Calculated properties

According to mBJ, HgZn5Se6 (space group Pm) (+2% biaxial strain in the (001) plane, other dimensions held) has a computed band gap of 1.83 eV. According to GGA-PBE, In₂GaPAs₂ (space group Imm2, #44) has a lattice parameter a of 4.200 Å, a lattice constant b of 4.220 Å, a cell length c of 17.96 Å, a ρ of 5.010 g/cm³, a mean nearest-neighbour distance of 2.553 Å and a shortest As–neighbor distance in the first coordination shell of 2.519 Å. At the GGA-PBEsol level, cubic double perovskite Ba₂MgOsO₆ (under 3 GPa pressure) shows a magnetization M of 0.17 Bohr magnetons per atom. According to r²SCAN, ordered Sn₀.₂₅Si₀.₂₅Ge₀.₅ (space group Pm, #6) (+1.5% (100) biaxial strain) has a maximum first-shell bond length around tin of 2.676 Å and a strain perpendicular to the (100) plane of -0.770 %. According to PET-OMat-S (machine-learned potential), L12 Pd₃Sn has a shear modulus (VRH average) of 56.24 GPa, a Hill-averaged Young's modulus of 149.5 GPa, an elastic constant C11 of 200.1 GPa, an elastic constant C12 of 118.6 GPa, an elastic constant C44 of 69.79 GPa and a Poisson's ratio (Voigt–Reuss–Hill average) of 0.329. At the HSE06 level, a 2D form of GdYBr₆ shows a magnetization M of 0.88 Bohr magnetons per atom. At the r²SCAN+D3(BJ) level, Mo₃ReS₆Se₂ (space group Cm, #8) shows an electronic density of states near the Fermi level (within about 0.4 eV) of 0.258 states/eV per atom. According to optB88-vdW, GeSSe (space group P3m1, #156) has an elastic constant C44 of 9.04 GPa. According to MACE-MPA-0 (machine-learned potential), Sc₂GaAlO₆ (space group R3, #146) has an elastic constant C44 of 83.15 GPa, a Poisson's ratio (Voigt–Reuss–Hill average) of 0.286, a longitudinal wave speed c_L in a polycrystal of 8.075 km/s, a polycrystalline transverse sound velocity of 4.423 km/s and a Debye temperature from elastic wave velocities of 670.4 K. At the r²SCAN level, CaOsO₂Se (space group P4/mmm, #123) (under 3 GPa pressure) shows a computed band gap of 0.00 eV. According to LDA, hcp Al (space group P6₃/mmc, #194) (relaxed from hcp) has a ρ of 2.806 g/cm³, a mean nearest-neighbour distance of 2.819 Å, a lattice parameter a of 2.819 Å, a cell length c of 4.640 Å and a shortest interatomic distance involving Al of 2.819 Å. As measured, Al (Fm-3m) has a density of 2.6989 g/cm³ (293 K, 99.996% purity). According to EAM (force field), FeCoPdNi (space group Pmmm, #47) has a lowest zone-center optical phonon frequency (negative if imaginary) of 150.1 cm⁻¹. At the PET-OMAD-S (machine-learned potential) level, InF3 (space group R-3c) shows a mean atomic volume of 15.3 A^3/atom. Experimentally, it has a volume of 15.19 Å³/atom (diffraction). At the GGA-PBEsol level, CaIn₂Si₂ (space group P4mm, #99) (under uniaxial strain of +1.5% in the [001] direction, other dimensions fixed) shows a computed band gap of 0.00 eV. At the PET-MAD-S 1.6 (machine-learned potential) level, Mg3Zn5Te8 (space group Pmm2) (Pmm2 order with 25% unlike pairs) shows an E − E(Pmm2 order, 54% unlike pairs) of -2.511 meV atom⁻¹. At the SevenNet-0 (machine-learned potential) level, CaIrO3-type Ga2O3 (space group Cmcm) shows a mean atomic volume of 9.6 A^3/atom. Measurements on Ga2O3 (C2/m) find a volume of 10.44 Å³/atom (273 K, diffraction). At the GFN1-xTB (tight binding) level, InGa3N3As (space group P3m1) shows a mean atomic volume of 16.4 A^3/atom. According to GGA-PBE, Ti₂NbMoSi₄ (space group Pmm2, #25) (remark: doubtful) has a lattice parameter a of 3.232 Å, a lattice constant b of 7.964 Å and a cell length c of 4.689 Å. At the LDA level, Pd₂As (space group Cmc2₁, #36) (-1.5% (001) biaxial strain) shows an electronic density of states near the Fermi level (within about 0.4 eV) of 0.379 states/eV per atom. According to PBE+D3(BJ), MoWS₂Se₂ (space group P-6m2, #187) has a ΔH_f of -0.78 eV/atom. At the CHGNet 0.3.0 (machine-learned potential) level, fcc Fe (space group Fm-3m) (remark: not the ground state) shows an elastic constant C11 of 30.84 GPa, an elastic constant C12 of 52.33 GPa and an elastic constant C44 of 67.39 GPa. Experiment gives it a C11 of 154 GPa (fcc, 1428 K), a C12 of 122 GPa (γ (fcc), single crystal, 1428 K, adiabatic, approximate) and a C44 of 77 GPa (fcc, 1428 K). According to PET-MAD-S 1.6 (machine-learned potential), ScPb₂VO₆ (space group Amm2, #38) has a shear modulus (VRH average) of 41.56 GPa, a Hill-averaged Young's modulus of 106.8 GPa, a Poisson's ratio (Voigt–Reuss–Hill average) of 0.285, a longitudinal wave speed c_L in a polycrystal of 4.327 km/s, a polycrystalline transverse sound velocity of 2.374 km/s and a Debye temperature from elastic wave velocities of 329.7 K. At the r²SCAN level, Nb3MoCo8 (space group P-4m2) shows an electronic density of states near the Fermi level (within about 0.4 eV) of 1.031 states/eV per atom, a spin polarisation in the vicinity of the Fermi level of -10.94 % and a largest atomic spin magnetic moment of 1.719 μB. At the r²SCAN+rVV10 level, CdH₂O₂ (space group P-3m1, #164) shows a conduction-band effective mass of 0.33 m₀. According to PW91, a 2D form of PtSe₂ (remark: without LO-TO splitting) has an ω_max(Γ) of 227 cm⁻¹. According to MACE-MPA-0 (machine-learned potential), HfNb3C2N2 (space group P-6m2) (on the lattice of TiNb3C2N2) has an elastic constant C44 of 167.1 GPa. According to r²SCAN, Sc₂YN₃ (space group Immm, #71) (in the Sc₂InN₃ lattice) has a computed band gap of 0.32 eV. At the PET-OMat-S (machine-learned potential) level, Ti₃FeSi₄ (space group R3, #146) shows a lowest zone-center optical phonon frequency (negative if imaginary) of 138.5 cm⁻¹. At the GGA-PBEsol level, CuPt-ordered InP₀.₅As₀.₅ (space group R3m, #160) (-2% (0001) biaxial strain) shows a lowest zone-center optical phonon frequency (negative if imaginary) of 44.41 cm⁻¹. At the GGA-PBE level, SiGe (space group Imm2) shows a mean atomic volume of 22.0 A^3/atom. According to GGA-PBEsol, Pb₃SnTi₂O₉ (space group P4/mmm, #123) has a ΔH_f of -2.08 eV/atom. According to MACE-MPA-0+D3(BJ) (machine-learned potential), ordered Ga₀.₃₇₅Al₀.₆₂₅As (space group P3m1, #156) (ordered P3m1 structure with 25% unlike-atom pairs) has a ΔH_f of -0.38 eV/atom.